Calculated properties

Compound & Space group & lab value & Method & Density [g/cm³] & Mean distance to the nearest neighbour [Å] & Lattice constant a [Å] & Lattice constant c [Å] & Mean distance from the Fe site to its 4 nearest neighbours [Å] \\
\hline
infinite-layer FeCaO₂ & P4/mmm, no. 123 & a = 3.891, c = 3.354 Å (diffraction) & PBEsol & 4.691 & 2.034 & 3.780 & 3.169 & 1.890 \\